MgSc2Zr [P4mm] by DFT-HSE06 -> calculated band gap 0.0 eV
Ba2LaTaSe6 [R-3] by DFT-r2SCAN -> unit-cell edge length a 7.734 angstrom, c 17.88 angstrom, density 5.747 g/cm^3, average nearest-neighbor distance 2.749 angstrom
AgScGeO4 [I-4] by r2SCAN+D3(BJ) -> calculated band gap 2.3 eV
RaPbWO6 [P312] by DFT-PBEsol (remark: doubtful) -> direction-averaged hole mass m_h (harmonic mean) 1.981 m_0
SrAg2PbS4 [I-42m] by DFT-HSE06 -> atomic volume 24 Å³/atom
Ba2ScAuO6 [Fm-3m] by r2SCAN+D3(BJ) -> E_form -2.4 eV atom⁻¹
CuAgO [Cmcm] by DFT-PBEsol (remark: doubtful: the cell and its end members may not have kept one structure) -> alloy formation enthalpy from the Cmcm parent compounds Cu2O and Ag2O -79.14 meV/atom
chalcopyrite copper indium sulfide, biaxially strained by -2% in the (100) plane by PET-MAD-S 1.6 (machine-learned potential) (remark: without LO-TO splitting) -> top zone-centre optical mode 322 1/cm [lab value: unstrained CuInS2 (I-42d): highest zone-centre phonon 328 cm⁻¹ (infrared spectroscopy)]
Ge2SiC [Pmm2] by DFT-r2SCAN (remark: doubtful: the k-mesh, or the interpolation on it, may be too coarse) -> unit-cell edge length a 3.198 angstrom, lattice parameter b 3.767 angstrom, c 5.290 angstrom, density 4.830 g/cm^3, average nearest-neighbor distance 2.067 angstrom, shortest bond length from Si to its first coordination sphere 1.901 angstrom
SrThF6 [R-3] by PET-MAD-S 1.6 (machine-learned potential) -> elastic stiffness coefficient c44 15.63 GPa, Hill-averaged Poisson ratio 0.380, isotropic aggregate V_P 3.434 km/s, polycrystalline transverse sound velocity 1.512 km/s, Debye temperature from elastic constants 174.3 K
α-VIr [Cmmm], under uniaxial strain of -1.5% in the [100] direction, other dimensions fixed by DFT-r2SCAN -> calculated band gap 0.0 eV
Au2ZnSiO4 [I-4], on the lattice of Ag2ZnSiO4 by DFT-r2SCAN -> average nearest-neighbor distance 1.861 angstrom, avg. NN distance at the Au site (4 neighbors) 2.401 angstrom
Ga2BiSbO8 [Immm] by DFT (LDA) -> atomic volume 11 Å³/atom
ordered Si0.5Ge0.5 [Imm2] by DFT-r2SCAN -> E_form 0.0 eV atom⁻¹
In2AlN3 [P3m1], under uniaxial strain of -0.5% in the [0001] direction by DFT-r2SCAN -> calculated band gap 0.7 eV
α-PbO2-type germanium dioxide [Pbcn], biaxially strained by -0.75% in the (001) plane by TASK -> calculated band gap 3.6 eV [lab value: unstrained GeO2 (rutile, P42/mnm): band gap 4.6 eV (single crystal, spectroscopic ellipsometry)]
RbCdSbBr2Cl4 [C2] by DFT-PBEsol -> mean electronic dielectric constant ε_∞ 3.374, isotropically averaged refractive index n(λ → ∞) 1.837
Tl2Ga2Se3Te [R3m], +0.8% biaxial strain in the (0001) plane by r2SCAN+D3(BJ)-ATM -> energy relative to the unstrained structure 0.945 meV/atom, mean biaxial stress (tension positive) 0.631 GPa
Co4NiPtGa6 [I4/mmm] by PET-OMat-S (machine-learned potential) (remark: without LO-TO splitting) -> top zone-centre optical mode 268 1/cm
Cu2SiSe3 [Imm2], at the lattice parameters of Cu2SiS3 by HSE12s -> calculated band gap 0.7 eV
SrCr2C2 [I4/mmm], biaxially strained by -0.5% in the (001) plane by PET-OMat-S (machine-learned potential) -> minimum optical phonon frequency ω_min at the Γ point (imaginary modes negative) 55.20 1/cm
ordered SrMo2Si1.5Ge0.5C [I4mm] by DFT-PBEsol -> B_0 152 GPa
MgSn2S3 [Immm] by DFT-HSE06 -> calculated lowest direct band-gap energy E_dir 1.070 eV
orthorhombic lanthanum lutetium oxide, biaxially strained by +1% in the (001) plane by DFT-HSE06 -> calculated lowest direct band-gap energy E_dir 6.346 eV [lab value: unstrained LaLuO3 (perovskite, Pnma): optical gap 5.6 eV]